Calculated properties

Crystal, Space group, System, Method, Remark, Result, measured
MoNbTi2O8, C2/m, at 8 GPa, LDA+U, -, magnetization M 0.17 Bohr magnetons per atom, -
Cu₃TaTe₃Se, "R3m, no. 160", "+2.4% biaxial strain in (101̄0), no Poisson relaxation", DFT-PBEsol, -, calculated minimum direct band gap 1.602 eV, -
spinel Y₂CdS₄, -, +3% biaxial strain parallel to (001), PBE0, -, calculated minimum direct band gap 2.807 eV, -
ScGe₂SbTe₅, "P3m1, no. 156", -, rVV10, -, minimum optical phonon frequency ω_min at the Γ point (imaginary modes negative) 11.28 cm⁻¹, -
hcp Zn, -, -, DFT-PBEsol, -, mean atomic volume 14.0 Å3/atom, volume = 15.21 Å³/atom (diffraction)
MgPbZr₂S₆, "Pmm2, no. 25", -1% biaxial strain parallel to (100), PET-OMAD-S (machine-learned potential), -, E_strained − E_unstrained 1.354 meV per atom; direction-averaged in-plane stress σip (positive for tension) -0.734 GPa, -
SrAg₂Si₂, "I4/mmm, no. 139", +1% biaxial strain parallel to (001), PET-OMAD-S (machine-learned potential), without LO-TO splitting, ω_max(Γ) 414 cm⁻¹, -
Zr₂InN₂, "I4/mmm, no. 139", P = 2 GPa, DFT (LDA), -, calculated energy band gap 0.00 eV, -
ScFeO₃, "R3̄, no. 148", cell parameters taken from GaFeO₃, DFT-PBEsol, -, magnetization M 0.00 Bohr magnetons per atom, -
anatase-type SnO2, I41/amd, -, revPBE+D3(BJ), -, minimum optical phonon frequency ω_min at the Γ point (imaginary modes negative) 142.5 cm⁻¹; ⟨ε∞⟩ 4.222; polarization-averaged long-wavelength refractive index 2.055, "SnO2 (P42/mnm): refractive index = 1.997 (at 589 nm); SnO2 (rutile, P42/mnm): electronic permittivity = 3.92 (low temperature)"
rock-salt GeSe, Fm-3m, -, DFT-PBE, -, mean atomic volume 22.6 Å3/atom, GeSe (Pnma): volume = 22.57 Å³/atom (diffraction)
CdTeMoO₆, "P4̄2₁m, no. 113", "+2% biaxial strain in (001), no Poisson relaxation", PBE+D3(BJ), -, minimum optical phonon frequency ω_min at the Γ point (imaginary modes negative) 38.40 cm⁻¹, -
Pb₂Hg₃S₅, "I4̄m2, no. 119", -, DFT-PBEsol, -, mean atomic volume 28.8 Å3/atom, -
Hf2Zr2CN3, R3m, -, WC, -, "near-Fermi-level density of states (DOS, window half-width ≈ 0.2 eV) 0.283 states/eV per atom", -
Hf₃Zr₂C₂N₃, "R3m, no. 160", -1.6% biaxial strain parallel to (0001), DFT-PBE, -, mean atomic volume 12.0 Å3/atom, -
HfTiNbN₃, "P3m1, no. 156", -0.8% biaxial strain parallel to (0001), DFT-r2SCAN, -, "near-Fermi-level density of states (DOS, window half-width ≈ 0.2 eV) 0.397 states/eV per atom", -
Hf5TaN6, Amm2, -, DFT-PBE, -, mean atomic volume 11.5 Å3/atom, -
MgAl₂CSi, "P3m1, no. 156", P = 3 GPa, TPSS, -, "near-Fermi-level density of states (DOS, window half-width ≈ 0.2 eV) 0.177 states/eV per atom", -
ordered TiGa₀.₂₅Al₀.₇₅, "Pmmm, no. 47", +1.5% biaxial strain parallel to (010), DFT-PBE, -, longest center-to-vertex distance in the Ga coordination polyhedron 2.867 Å; strain along the (010) plane normal -1.010 %, -
NiAs-type AlP, P63/mmc, -, PET-OMat-S (machine-learned potential), -, minimum optical phonon frequency ω_min at the Γ point (imaginary modes negative) 164.8 cm⁻¹, -
AuGaO₂, "P6₃/mmc, no. 194", -, DFT-PBEsol, doubtful: it includes the strain energy of another functional's geometry, enthalpy of formation -1.21 eV/atom, -
wurtzite InP, P63mc, +0.8% uniaxial strain along [1-100], HSE06@PBE, -, calculated energy band gap 1.38 eV, "InP (P63mc): band gap = 1.42 eV (nanostructure, 300 K, photoluminescence)"
NaAg2Br2I, P3m1, -, DFT-PBEsol, -, electron effective mass m* 0.22 m_e, -
Ta5TiC6, C2/m, -1.2% biaxial strain in the (001) plane, DFT-PBEsol, -, longest center-to-vertex distance in the Ti coordination polyhedron 2.190 Å; strain along the (001) plane normal 0.803 %, -